| Compound | Space group | lab value | Theory | Result |
|---|---|---|---|---|
| O₁₀Ta₃U | Fddd | - | r2SCAN+U | sizes of spin moments (with spin-orbit coupling, U) 0.73 μB; net spin moment (with spin-orbit coupling) 0.94 μB per formula unit |
| P₅Rb₃S₁₈Zr₂ | Cc | volume = 27.28 Å³/atom (diffraction) | r2SCAN+rVV10 | volume 27.1 Å³ per atom |